Q: What does HSE06 give for tetragonal Rh2PdZn3 (P4/mmm) (at 12 GPa)?
A: The calculated band-gap energy is 0.00 eV.

In experiments on BaSnS3 (monoclinic), the density is 4.14 g/cm³ (experimental).
Task: estimate the HSE06 result for BaSnS3 (R-3c).
Answer: a-axis length 7.236 Å, lattice parameter c 16.62 Å, ρ 4.657 g/cc and average nearest-neighbour interatomic distance 2.667 Å

Q: What does PET-OMat-S (machine-learned potential) give for Nb2VC3 (P4/mmm)?
A: The softest optical mode frequency at q = 0 (negative if unstable) is 103.8 cm^-1.

Q: What does GW (G0W0@HSE06) give for trigonal ordered Ga0.25Al0.75Sb0.25As0.75 (P3m1)?
A: The calculated band-gap energy is 1.15 eV.

Task: estimate the rMGGAC result for tetragonal cesium tungstate (I-42m) (remark: doubtful).
Answer: directional harmonic mean hole mass ⟨1/m_h*⟩⁻¹ 9.197 mₑ

Q: What does SCAN give for cubic Zr3Te (Pm-3n)?
A: The electronic density of states near the Fermi level (within about 0.2 eV) is 1.207 states/eV per atom.

Task: estimate the HSE06 result for TaRhAgCu (F-43m) (on the lattice of TaRhCoCu).
Answer: calculated band-gap energy 0.00 eV

Task: estimate the HSE06 result for tetragonal Lu2ZrRh (P4/mmm) (on the lattice of Hf2ZrRh) (remark: without LO-TO splitting).
Answer: highest Γ-point phonon frequency 160 cm^-1

Q: What does HSE06 give for tetragonal ordered InAs0.5P0.25Sb0.25 (I-4)?
A: The ρ is 5.402 g/cc, the average nearest-neighbour interatomic distance is 2.629 Å, the a-axis length is 6.166 Å, the lattice parameter c is 12.32 Å and the In-site bond length averaged over the 4 nearest neighbours is 2.671 Å.

Q: What does optB88-vdW give for monoclinic LuSbI6 (C2)?
A: The volume is 42.9 Å3/atom.

Task: estimate the WC result for tetragonal ordered ZnS0.25Se0.75 (I-42m) (+2% uniaxial strain along [001], other dimensions held).
Answer: calculated minimum vertical band gap 1.219 eV

Task: estimate the r²SCAN result for tetragonal BaCa4Cd (P4/mmm) (-1.5% biaxial strain in the (001) plane) (remark: without LO-TO splitting).
Answer: highest Γ-point phonon frequency 164 cm^-1

Q: What does HLE17 give for tetragonal Cs2HgGeSe4 (I-42m) (-3.6% uniaxial strain along [110], other dimensions held)?
A: The calculated minimum vertical band gap is 2.189 eV.

Measurements on SrCl2 (Fm-3m) find a band gap of 7.5 eV (Cl K and L2).
Task: estimate the rev-vdW-DF2 result for cubic strontium chloride.
Answer: calculated band-gap energy 4.99 eV

Q: What does HSE06 give for trigonal HfW4VN6 (P3m1) (on the lattice of HfTi4VN6)?
A: The electronic density of states near the Fermi level (within about 0.4 eV) is 0.402 states/eV per atom.

Q: What does RPA@r²SCAN give for rhombohedral Ca2LaC2 (R-3m)?
A: The E_f is 0.34 eV per atom.